According to DFT (PBEsol), vacancy-ordered double perovskite Rb2SnBr6 (Fm-3m) has an a-axis lattice constant of 10.63 Å, a volumetric mass density of 4.257 g/cm3, a ⟨d_NN⟩ of 2.870 Å, a shortest center-to-vertex distance in the Rb coordination polyhedron of 3.757 Å and a longest Rb bond length in the first coordination shell of 3.757 Å. Experiment gives it a = 10.678 Å (powder X-ray diffraction).

At the DFT (PBEsol) level, tetragonal YIn₂GaN₄ (I4/mmm, No. 139) shows an a-axis lattice constant of 4.727 Å, a c lattice constant of 8.852 Å, a volumetric mass density of 7.460 g/cm3 and a ⟨d_NN⟩ of 2.159 Å.

At the DFT (PBEsol) level, trigonal MnSnNP (P3m1, No. 156) (+0.5% uniaxial strain parallel to [11̄00]) shows an a-axis lattice constant of 3.332 Å, a c lattice constant of 6.716 Å, a volumetric mass density of 5.640 g/cm3, a ⟨d_NN⟩ of 2.037 Å, a shortest center-to-vertex distance in the P coordination polyhedron of 2.195 Å and a longest P bond length in the first coordination shell of 2.196 Å.

According to DFT (PBE), tetragonal Ni₁₅Al₄Sn (P4/mmm, No. 123) has an a-axis lattice constant of 3.603 Å and a c lattice constant of 17.86 Å.

At the DFT (PBE) level, In2Al2As2SbP (Pm) (+2% biaxial strain in the (100) plane) shows an a-axis lattice constant of 5.890 Å, a lattice parameter b of 4.336 Å, a c lattice constant of 8.680 Å, a volumetric mass density of 4.391 g/cm3, a ⟨d_NN⟩ of 2.540 Å and a shortest center-to-vertex distance in the P coordination polyhedron of 2.428 Å.

At the DFT (PBE) level, γ-MoC (P-6m2) (-1% uniaxial strain along [0001]) shows an a-axis lattice constant of 2.923 Å, a c lattice constant of 2.799 Å, a volumetric mass density of 8.656 g/cm3, a ⟨d_NN⟩ of 2.192 Å, a shortest center-to-vertex distance in the C coordination polyhedron of 2.192 Å and a longest C bond length in the first coordination shell of 2.192 Å. Experimentally, unstrained MoC (simple hexagonal, P-6m2) has a = 2.904, c = 2.815 Å. Experimentally, unstrained MoC (γ, hexagonal, P-6m2) has a density of 8.65 g/cm³.

According to DFT (PBE), La2NiZn10 (I4/mmm) has an a-axis lattice constant of 4.304 Å and a c lattice constant of 26.38 Å.

At the DFT (PBE) level, monoclinic PtPdF₈ (C2, No. 5) shows an a-axis lattice constant of 9.489 Å, a lattice parameter b of 6.041 Å, a c lattice constant of 6.712 Å, a volumetric mass density of 5.517 g/cm3, a ⟨d_NN⟩ of 1.928 Å and a lattice angle β of the conventional cell of 134.8 deg.

At the DFT (PBEsol) level, monoclinic PdZnP₄ (Pc, No. 7) (-3% uniaxial strain parallel to [001]) shows an a-axis lattice constant of 5.967 Å, a lattice parameter b of 4.896 Å, a c lattice constant of 7.335 Å, a volumetric mass density of 4.977 g/cm3, a ⟨d_NN⟩ of 2.243 Å and a shortest center-to-vertex distance in the P coordination polyhedron of 2.193 Å.

According to DFT-LDA, monoclinic Ge₄N₄OS (Cm, No. 8) (-1% uniaxial strain parallel to [010]) has an a-axis lattice constant of 5.721 Å, a lattice parameter b of 9.743 Å, a c lattice constant of 5.079 Å, a volumetric mass density of 4.629 g/cm3, a ⟨d_NN⟩ of 1.835 Å and a shortest center-to-vertex distance in the O coordination polyhedron of 1.754 Å.

At the DFT (PBEsol) level, tetragonal Cs₂CrCl₄ (I4/mmm, No. 139) (+2% (001) biaxial strain) shows an a-axis lattice constant of 5.134 Å, a c lattice constant of 16.29 Å, a volumetric mass density of 3.554 g/cm3, a ⟨d_NN⟩ of 2.739 Å, a shortest center-to-vertex distance in the Cr coordination polyhedron of 2.383 Å and a longest Cr bond length in the first coordination shell of 2.567 Å. When unstrained Cs2CrCl4 (tetragonal, I4/mmm) is measured, a = 5.215, c = 16.46 Å.

According to PBE+D3(BJ), tetragonal Ba₂AuGaF₈ (P4mm, No. 99) has an a-axis lattice constant of 4.189 Å, a c lattice constant of 11.25 Å, a volumetric mass density of 5.833 g/cm3 and a ⟨d_NN⟩ of 2.275 Å.

According to DFT (PBEsol), marcasite-type RuP₂ (-3% (100) biaxial strain) has an a-axis lattice constant of 5.207 Å, a lattice parameter b of 5.693 Å, a c lattice constant of 2.776 Å, a volumetric mass density of 6.579 g/cm3, a ⟨d_NN⟩ of 2.248 Å and a shortest center-to-vertex distance in the Ru coordination polyhedron of 2.293 Å. Experiment gives RuP2 (Pnnm) a = 5.117, b = 5.891, c = 2.871 Å (diffraction, on the paper's own axes). Experiment gives unstrained RuP2 (loellingite, Pnnm) a density of 6.256 g/cm³ (298 K).

At the DFT (PBEsol) level, ScTaInC (P63mc) (-0.8% biaxial strain in the (0001) plane) shows an a-axis lattice constant of 3.181 Å, a c lattice constant of 14.67 Å, a volumetric mass density of 9.117 g/cm3, a ⟨d_NN⟩ of 2.397 Å, a shortest center-to-vertex distance in the C coordination polyhedron of 2.156 Å and a longest C bond length in the first coordination shell of 2.240 Å.

At the DFT (PBE) level, a two-dimensional (2D) nanosheet of HfVSe₂Te₂ (uniaxial strain ε_xx = -2%, x ∥ shortest lattice vector) shows an a-axis lattice constant of 3.623 Å, a lattice parameter b of 6.424 Å, a ⟨d_NN⟩ of 2.634 Å, an out-of-plane distance between the outermost atoms of 3.440 Å, a shortest center-to-vertex distance in the Hf coordination polyhedron of 2.611 Å and a longest Hf bond length in the first coordination shell of 2.910 Å.

At the DFT (PBEsol) level, FePt2Ni5 (P4/mmm) shows an a-axis lattice constant of 5.109 Å, a c lattice constant of 3.609 Å, a volumetric mass density of 13.04 g/cm3, a ⟨d_NN⟩ of 2.548 Å, a shortest center-to-vertex distance in the Ni coordination polyhedron of 2.544 Å and a longest Ni bond length in the first coordination shell of 2.564 Å.